Calculated properties

| Compound | Symmetry | System | experiment | Functional | Result |
|---|---|---|---|---|---|
| As4CdCuGe2 | I-4, #82 | +1.2% isotropic strain within the (001) plane | - | DFT (r2SCAN) | length of lattice vector a 5.832 Å; lattice constant c 11.02 Å; calculated density 5.502 g/cm³; average nearest-neighbour interatomic distance 2.434 Å; minimum distance from Ge to its nearest neighbors 2.451 Å; distance from germanium to the furthest atom in its first coordination sphere 2.470 Å |
| CdMgO7Zn5 | R3m, #160 | - | - | DFT (r2SCAN) | length of lattice vector a 3.262 Å; lattice constant c 56.71 Å; calculated density 5.489 g/cm³; average nearest-neighbour interatomic distance 1.979 Å; minimum distance from Cd to its nearest neighbors 2.154 Å; distance from cadmium to the furthest atom in its first coordination sphere 2.207 Å |
| Pb2CSn | Ama2 | +0.5% biaxial strain in the (001) plane | - | DFT (r2SCAN) | length of lattice vector a 3.701 Å; unit cell dimension b 10.75 Å; lattice constant c 10.64 Å; calculated density 8.557 g/cm³; average nearest-neighbour interatomic distance 2.225 Å; minimum distance from Sn to its nearest neighbors 2.142 Å |
| BaH5RhSr | Imm2, #44 | +2.4% [100] uniaxial strain | - | hybrid DFT (HSE06) | length of lattice vector a 5.506 Å; unit cell dimension b 5.547 Å; lattice constant c 7.932 Å; calculated density 4.564 g/cm³; average nearest-neighbour interatomic distance 1.966 Å; minimum distance from Rh to its nearest neighbors 1.679 Å |
| C4H5NO3 | P212121 | at 3 GPa | C4H5NO3 (P212121): a = 7.276, b = 7.67, c = 8.947 Å (295 K, diffraction, on the paper's own axes) | HSE06+D3 | length of lattice vector a 5.155 Å; unit cell dimension b 6.798 Å; lattice constant c 11.86 Å; calculated density 1.839 g/cm³; average nearest-neighbour interatomic distance 1.135 Å; minimum distance from H to its nearest neighbors 1.008 Å |
| BeP2 | P21/c | at 2.5 GPa | BeP2 (phase not stated) at ambient pressure: density 2.49 g/cm³ | hybrid DFT (HSE06) | length of lattice vector a 8.099 Å; unit cell dimension b 6.795 Å; lattice constant c 6.986 Å; calculated density 2.511 g/cm³; average nearest-neighbour interatomic distance 2.119 Å; minimum distance from Be to its nearest neighbors 2.102 Å |
| TiPtTe4 | P2/m | at 4 GPa | - | r2SCAN+D3(BJ) | length of lattice vector a 5.728 Å; unit cell dimension b 3.884 Å; lattice constant c 6.657 Å; calculated density 8.447 g/cm³; average nearest-neighbour interatomic distance 2.697 Å; minimum distance from Ti to its nearest neighbors 2.711 Å |
| ScCrFe2C | P4/mmm | - | - | DFT (PBEsol) | length of lattice vector a 3.805 Å; lattice constant c 3.885 Å; average Cr-site bond length (2 nearest neighbors) 1.943 Å |
| dimolybdenum nitride (Mo2N) | I41/amd, #141 | +1.6% [110] uniaxial strain | unstrained Mo2N (tetragonal, I41/amd): a = 4.2, c = 8.01 Å; unstrained Mo2N (β, tetragonal, I41/amd): density 9.3 g/cm³ | DFT (r2SCAN) | length of lattice vector a 4.288 Å; lattice constant c 7.885 Å; calculated density 9.436 g/cm³; average nearest-neighbour interatomic distance 2.086 Å; minimum distance from N to its nearest neighbors 2.086 Å; distance from nitrogen to the furthest atom in its first coordination sphere 2.147 Å |
| LaNi6Pt4Y | Immm, #71 | ISPIN = 1 | - | DFT (PBEsol) | length of lattice vector a 5.084 Å; unit cell dimension b 8.232 Å; lattice constant c 8.811 Å; calculated density 12.25 g/cm³; average nearest-neighbour interatomic distance 2.585 Å |
| HgInPSe | R3m, #160 | - | - | DFT (r2SCAN) | length of lattice vector a 4.237 Å; lattice constant c 21.17 Å; calculated density 6.438 g/cm³; average nearest-neighbour interatomic distance 2.538 Å |
| BeZnSe2 | Pmc21 | - | - | hybrid DFT (HSE06) | length of lattice vector a 3.803 Å; unit cell dimension b 6.658 Å; lattice constant c 6.293 Å; calculated density 4.843 g/cm³; average nearest-neighbour interatomic distance 2.290 Å |